Simulation summary

- ZrSiO4 (zirconium(IV) silicate) (space group I-4m2), (100) surface plane, slab thickness = 7.4 Å: HSE06@PBE calculated electronic band gap 4.91 eV [measured: bulk ZrSiO4 (I41/amd): band gap 7.1 eV (estimate from synchrotron-excited luminescence spectra)]
- Ti4Si3Ge (space group Fmmm), Sc_Ti (site 2 of 2), 1/16 substitution: PET-MAD-S 1.6 (machine-learned potential) ΔE_sub 0.17 eV
- Ga2SeS, neutral V_Se in a sheet, periodic cell with 48 atoms: AM05 electron affinity (EA) 3.67 eV
- Co2ReWP2 (space group Pmn21), (100) surface plane, slab thickness = 5.7 Å: PBEsol E_vac − EF 5.01 eV
- Zn5SSe4 (space group Cm): HSE06@PBE calculated largest Eg near the Fermi energy 2.189 eV, calculated occupied-unoccupied gap 2.189 eV [measured: ZnS0.2Se0.8 (P63mc): band gap 2.84 eV (nanostructure, UV-vis absorption edge)]
- Bi2Se3O10 (space group C2/c), neutral Se vacancy (4-fold site), 30-atom cell, from the pure elements: PBE E_f 4.79 eV
- Y2Pd2Pb (space group P4/mbm), (100) surface, 11.6 Å film: r2SCAN D(E) averaged from about 0.2 eV below to about 0.2 eV above EF 0.469 states/eV per atom
- Al2In2PSb3 (space group P3m1): PBE calculated occupied-unoccupied gap 0.000 eV
- WVN2 (space group Imm2): r2SCAN D(E) averaged from about 0.4 eV below to about 0.4 eV above EF 0.491 states/eV per atom
- NiZnS4 (space group P21/c), (010) surface, 5.7 Å film: LDA D(E) averaged from about 0.2 eV below to about 0.2 eV above EF 0.676 states/eV per atom
- ScNbC2 (space group R-3m), (11-20) surface, 4.8 Å film: PBEsol surface energy per unit area 3.41 J/m2
- SnHfS4 (space group Imma), (110) surface plane, slab thickness = 10.3 Å: r2SCAN calculated electronic band gap 1.43 eV
- CO2 (space group Ima2), P substituting for O (site 2 of 3), 12.5% P: HSE06@PBE (remark: doubtful) calculated largest Eg near the Fermi energy 2.426 eV
- ZrPd4Si (space group P-6): r2SCAN cell volume per atom 15.6 Å³ per atom
- As2Se3 (diarsenic triselenide) (space group R-3m): LDA (remark: doubtful: the gap is so narrow that the bands may be crossed or inverted) calculated electronic band gap 0.07 eV [measured: As2Se3 (amorphous): optical gap 1.8 eV (bulk glass)]
- TaNbAsP (space group Imm2): PBEsol ΔEf -0.86 eV per atom
- PbHfGeSiO8 (space group P-1): SCAN direction-averaged hole mass mh (harmonic mean) 1.788 m₀
- zinc-blende aluminum monophosphide (space group F-43m), (110) surface plane, slab thickness = 9.7 Å: PBE ionization potential (IP) 5.71 eV
- InAl3C3 (space group P-6m2), Pb substituting for In, 1 in 4: PBE D(E) averaged from about 0.4 eV below to about 0.4 eV above EF 0.285 states/eV per atom
- Ta2O5 (ditantalum pentoxide) (space group Cmmm): HSE03 calculated largest Eg near the Fermi energy 3.247 eV, calculated occupied-unoccupied gap 3.247 eV [measured: Ta2O5 (orthorhombic): band gap 4.1 eV]
- GaInPSb (space group R3m): optB88-vdW calculated electronic band gap 0.00 eV
- GaSe (gallium monoselenide), neutral V_Se in a sheet, periodic cell with 36 atoms: PBE+D3 ionization potential (IP) 5.30 eV
- PtZrSi2 (space group Pmn21), Zn_Pt, 1/8 substitution: PBEsol lattice constant a 4.092 Å, length of lattice vector b 5.726 Å, lattice constant c 5.280 Å, average nearest-neighbor distance at the 7-coordinate dopant site 2.636 Å, ΔV_atom/V_atom 0.026 %
- Y2Al5In (space group I4/mmm): PET-MAD-S 1.6 (machine-learned potential) cell volume per atom 20.0 Å³ per atom